DFT results

Compound & Space group & Theory & B$_0$ [GPa] & lab value \\
\hline
ErTiSi & P4/nmm & DFT (r2SCAN) & 99 & - \\
ScInO$_3$ & R-3 & DFT (r2SCAN) & 183 & - \\
Na$_3$BeH$_5$ & I4/mcm & DFT (r2SCAN) & 28 & - \\
Co2NbGa & Fm-3m & DFT (r2SCAN) & 206 & - \\
iron & I-43m & DFT (r2SCAN) & 171 & Fe (Im-3m): bulk modulus = 168.3 GPa (isothermal) \\
greenockite (cadmium sulfide) & - & DFT (r2SCAN) & 60 & bulk modulus = 61.5 GPa \\
NiSb3 & Im-3 & DFT (r2SCAN) & 80 & - \\
SnGe$_3$Te$_4$ & Pm-3m & r2SCAN+rVV10 & 53 & SnGe3Te4 (alloy, R3m): bulk modulus = 34 GPa (resonant ultrasound spectroscopy at room temperature) \\
Pb$_7$SiTe$_8$ & Fm-3m & r2SCAN+rVV10 & 46 & - \\
Lu$_2$MnSn$_2$ & P4/mbm & DFT (r2SCAN) & 71 & - \\
Ca$_3$In$_2$As$_4$ & Pnnm & r2SCAN+rVV10 & 51 & - \\
MgZn$_3$Se$_4$ & I-42m & DFT (r2SCAN) & 61 & - \\
Ni$_5$Ir & C2/m & DFT (r2SCAN) & 236 & - \\
Fe$_7$Ti$_5$O$_{18}$ & P1 & r2SCAN+U & 189 & - \\
NbV$_3$O$_8$ & Cm & r2SCAN+U & 166 & - \\
MnFeAl$_4$ & P4/mmm & DFT (r2SCAN) & 116 & - \\